DFT results

rhombohedral Al7Se10 (R32, rhombohedral) was studied in HSE06 hybrid DFT, where its volume equals 26 Å³ per atom.
Within r2SCAN+D3, monoclinic Mg(OH)2·H2O (Cc, monoclinic) is found to have a volume of 7 Å³ per atom.
Experimentally, Fe3Te3Tl (P63/m) has a volume of 22.84 Å³/atom (diffraction). hexagonal Fe3Te3Tl (P63/m, hexagonal) was studied in r2SCAN meta-GGA, where its volume equals 24 Å³ per atom.
Experiment gives CaGaHSn (P3m1) a volume of 20.68 Å³/atom (diffraction). Within DFT (PBE), trigonal CaGaHSn (P3m1, trigonal) is found to have a volume of 21 Å³ per atom.
hexagonal AsHfIr (P63mc, hexagonal) was studied in r2SCAN meta-GGA, where its volume equals 18 Å³ per atom.
Hf3Ni2Ir3B2 (Pbam) was studied in r2SCAN meta-GGA, where its volume equals 14 Å³ per atom.
triclinic F4Ni5O8V2 (P-1, triclinic) was studied in r2SCAN+rVV10, where its volume equals 11 Å³ per atom.
Within r2SCAN+rVV10, orthorhombic O4TiV (Cmc21, orthorhombic) is found to have a volume of 12 Å³ per atom.